As measured, Hf2Cu (I4/mmm) has a = 3.164, c = 11.153 Å (C11b). We ran BEEF-vdW on MoSi2-type Hf2Cu (I4/mmm) and found that its unit-cell edge length a is 3.186 Å and its cell parameter along the c axis is 11.202 Å.
We ran HSE06 on Mn2SiO4 (Pnma) and found that its calculated band-gap energy is 3.78 eV.
We ran PBE0 on iridarsenite (iridium diarsenide) (P21/c) and found that its formation energy per atom is -0.67 eV/atom.
Experimentally, Ti2InC (P63/mmc) has c = 14.06 Å (X-ray diffraction). We ran r2SCAN on Ti2InC MAX phase and found that its cell parameter along the c axis is 14.141 Å.
We ran PBE0 on the sodium indium telluride NaInTe2 (I4/mcm) (on the r2SCAN+rVV10 structure) and found that its calculated band-gap energy is 1.98 eV.
We ran PBE+D3 on Cs5P5Se12 (P-4) and found that its formation energy per atom is -0.61 eV/atom.
Measurements on CsNbB2O6 (Pmn21) find a = 7.527, b = 3.988, c = 9.717 Å (diffraction, on the paper's own axes). We ran PBE+D3 on CsNbB2O6 (Pmn21) and found that its unit-cell edge length a is 7.598 Å, its b is 4.011 Å and its cell parameter along the c axis is 9.774 Å.
When CsMnBr3 (cesium manganese tribromide) (P63/mmc) is calculated with HSEsol, the calculated band-gap energy is 4.67 eV.
Experimentally, LiH (Fm-3m) has a volume of 8.45 Å³/atom (diffraction). When B1 lithium hydride is calculated with r2SCAN, the volume per atom is 8.1 Å³ per atom.
We ran optB86b-vdW on corundum-type Ti2O3 (R-3c) and found that its C33 is 317 GPa, its C44 is 96.7 GPa and its C66 is 87.7 GPa.
Experimentally, BaF2 (Fm-3m) has a formation enthalpy of -287 kcal/mol (fluorite type, 298 K). We ran HSE06 on frankdicksonite (barium fluoride) and found that its formation energy per atom is -4.04 eV/atom.
As measured, Fe3C (Pnma) has a saturation moment per atom of 1.2 μB (cementite, 291 K, average per Fe atom at 18 C). When cementite (iron carbide) is calculated with revTPSS, the magnetic moment is 1.43 Bohr magnetons per atom.